First-principles data

triclinic Cu<sub>2</sub>MoO<sub>5</sub> in P-1 by r2SCAN → theoretical band gap 0.57 eV
CsNaMn2P2 in P4/nmm by HSE06 → theoretical band gap 1.55 eV
Ba2MoO4 in Pnma by r2SCAN → theoretical band gap 0.56 eV
triclinic ordered Ga<sub>0.5</sub>Al<sub>1.5</sub>O<sub>3</sub> in P-1 by HSE06 → theoretical band gap 5.78 eV [measured: Ga0.5Al1.5O3 (alloy, R-3c): band gap 7.88 eV (film, XPS energy-loss onset)]
monoclinic Ca<sub>2</sub>Fe<sub>3</sub>O<sub>7</sub> in P2<sub>1</sub> by HSE06 → theoretical band gap 1.83 eV
rhombohedral BaZr(BO<sub>3</sub>)<sub>2</sub> in R-3c by HSE06 → theoretical band gap 6.04 eV
tetragonal Na<sub>2</sub>AgSiO<sub>4</sub> in P4/nmm by r2SCAN → theoretical band gap 0.59 eV
tetragonal MgCo in P4/nmm by r2SCAN → theoretical band gap 0.00 eV